Calculated properties

hybrid DFT (HSE06) gives alpha-B a volume of 7 Å³/atom. Experimentally, B (R-3m) has a volume of 7.32 Å³/atom (diffraction).
DFT (r2SCAN) gives Al₂TiO₅ (aluminum titanium oxide) (No. 15) a volume of 9 Å³/atom.
DFT (r2SCAN) gives InGa25N4 (R-3m) a volume of 19 Å³/atom.
r2SCAN+rVV10 predicts that ordered Ga₂Ge₀.₅Si₀.₅Te (No. 121) has a volume of 26 Å³/atom.